Formula & Symmetry & Case & Theory & Result & measured \\
\hline
orthorhombic SrPtSn3 & Fmm2 & - & r2SCAN & lattice constant a 6.844 Å; lattice constant b 6.887 Å; lattice constant c 11.14 Å; density 8.079 g/cm³; mean distance to the nearest neighbour 2.821 Å; mean distance from Pt to its 5 nearest neighbours 2.663 Å & - \\
WPtCu & P4/nmm & -2% biaxial strain in the (110) plane & r2SCAN & lattice constant a 2.759 Å; lattice constant c 11.02 Å; density 17.55 g/cm³; mean distance to the nearest neighbour 2.573 Å; shortest distance from W to its first shell of neighbours 2.688 Å; longest distance from W to its first shell of neighbours 2.934 Å & - \\
wulfenite (PbMoO4) & I41/a & - & r2SCAN & lattice constant a 5.455 Å; lattice constant c 12.07 Å; density 6.792 g/cm³; mean distance to the nearest neighbour 1.916 Å; shortest distance from Pb to its first shell of neighbours 2.613 Å; longest distance from Pb to its first shell of neighbours 2.639 Å & a = 5.47, c = 12.18 Å (scheelite), density = 6.95 g/cm³ (scheelite, 298 K) \\
Ge2SiN4 & Fd-3m & - & r2SCAN & lattice constant a 8.056 Å; density 5.827 g/cm³; mean distance to the nearest neighbour 1.849 Å; shortest distance from Ge to its first shell of neighbours 1.985 Å; longest distance from Ge to its first shell of neighbours 1.985 Å & - \\
monoclinic NiBi2 & C2/m & - & r2SCAN & lattice constant a 13.02 Å; lattice constant b 4.059 Å; lattice constant c 5.562 Å; density 10.94 g/cm³; mean distance to the nearest neighbour 2.683 Å; β of the conventional cell 100.1 ° & - \\
HfZrTiSe6 & P312 & - & r²SCAN+D3(BJ) & lattice constant a 6.407 Å; lattice constant c 6.138 Å; density 6.023 g/cm³; mean distance to the nearest neighbour 2.598 Å & - \\
tetragonal Mg5PdIn & P4/mmm & - & r2SCAN & lattice constant a 4.551 Å; lattice constant c 7.144 Å; density 3.847 g/cm³; mean distance to the nearest neighbour 2.820 Å & - \\
rhombohedral Al7NAs6 & R3 & - & r2SCAN & lattice constant a 10.22 Å; lattice constant c 9.498 Å; density 3.782 g/cm³; mean distance to the nearest neighbour 2.261 Å & - \\
trigonal CaMg2PAs & P3m1 & - & r2SCAN & lattice constant a 4.287 Å; lattice constant c 7.037 Å; density 2.885 g/cm³; mean distance to the nearest neighbour 2.689 Å & - \\
tetragonal Ta2Co & I4/mcm & -1% equibiaxial strain in (001) & r2SCAN & lattice constant a 6.018 Å; lattice constant c 5.004 Å; density 15.42 g/cm³; mean distance to the nearest neighbour 2.554 Å; shortest distance from Co to its first shell of neighbours 2.502 Å; longest distance from Co to its first shell of neighbours 2.581 Å & unstrained Ta2Co (I4/mcm): a = 6.116, c = 4.969 Å (diffraction) \\
trigonal CsMgSbBr6 & P312 & external pressure of 6 GPa & r2SCAN & lattice constant a 6.990 Å; lattice constant c 6.518 Å; density 4.567 g/cm³; mean distance to the nearest neighbour 2.692 Å; shortest distance from Sb to its first shell of neighbours 2.747 Å; longest distance from Sb to its first shell of neighbours 2.747 Å & - \\
GaBr & Cmcm & - & rVV10 & lattice constant a 3.940 Å; lattice constant b 12.90 Å; lattice constant c 4.740 Å; density 4.123 g/cm³; mean distance to the nearest neighbour 2.563 Å; mean distance from Br to its 2 nearest neighbours 2.613 Å & - \\
rhombohedral CdZn4SeTe4 & R3m & -1.2% equibiaxial strain in (10-10) & HSE06 & lattice constant a 4.358 Å; lattice constant c 52.75 Å; density 5.593 g/cm³; mean distance to the nearest neighbour 2.607 Å; shortest distance from Se to its first shell of neighbours 2.456 Å; longest distance from Se to its first shell of neighbours 2.607 Å & - \\
Na2TaBiO6 & R3 & - & r2SCAN & lattice constant a 5.572 Å; lattice constant c 13.82 Å; density 7.133 g/cm³; mean distance to the nearest neighbour 2.057 Å; shortest distance from Bi to its first shell of neighbours 2.075 Å; longest distance from Bi to its first shell of neighbours 2.101 Å & - \\
monoclinic OsTlOCl4 & C2/m & - & r²SCAN+rVV10 & lattice constant a 11.85 Å; lattice constant b 3.682 Å; lattice constant c 7.297 Å; density 6.090 g/cm³; mean distance to the nearest neighbour 2.310 Å; β of the conventional cell 108.9 ° & - \\
tetragonal tungsten digermanide (WGe2) & I4/mmm & +1% axial strain in the [110] direction & r2SCAN & lattice constant a 3.338 Å; lattice constant c 8.164 Å; density 12.01 g/cm³; mean distance to the nearest neighbour 2.665 Å; shortest distance from W to its first shell of neighbours 2.696 Å; longest distance from W to its first shell of neighbours 2.757 Å & WGe2 (β, MoSi2 type, I4/mmm): a = 3.32, c = 8.192 Å (synthesised at high pressure); unstrained WGe2 (MoSi2 type, I4/mmm): density = 12.1 g/cm³ (X-ray density, Ge-rich limit of homogeneity range, X-ray powder diffraction) \\